First-principles data

Task: estimate the r2SCAN result for WAg (space group Cmmm).
Answer: energy of formation 0.72 eV per atom

Q: What does MACE-MPA-0 (machine-learned potential) give for Ba₂HfSi₂O₈ (space group P4bm)?
A: The energy of formation is -3.25 eV per atom.

Q: What does PET-OMat-S (machine-learned potential) give for AuCo3In4 (space group P3m1)?
A: The energy of formation is 0.26 eV per atom.

Q: What does PBEsol give for MgZn₆O₇ (space group C2/m) (uniaxially strained by -1.2% along [010])?
A: The mean electron mass is 0.20 electron masses.

Task: estimate the PBEsol result for ScAlGa₂O₆ (space group R3).
Answer: lattice constant a 5.025 Å, lattice constant c 13.60 Å, density 5.149 g/cm³ and mean distance to the nearest neighbour 1.926 Å

Q: What does PBEsol give for Li₂MnN₂ (space group P3̄m1) (remark: without LO-TO splitting)?
A: The top optical phonon is 675 cm⁻¹.

Q: What does r2SCAN give for Hf₂SiGe (space group Pmmm)?
A: The density of states within about 0.2 eV of the Fermi level is 0.391 states/eV per atom.

Q: What does LDA give for WMoSe₄ (space group P6̄m2) (biaxially strained by +2% in the (0001) plane)?
A: The calculated band gap is 0.65 eV.
As measured, Mo0.5W0.5Se2 (monolayer, P63/mmc) has an optical gap of 1.57 eV (monolayer, 300 K, photoluminescence).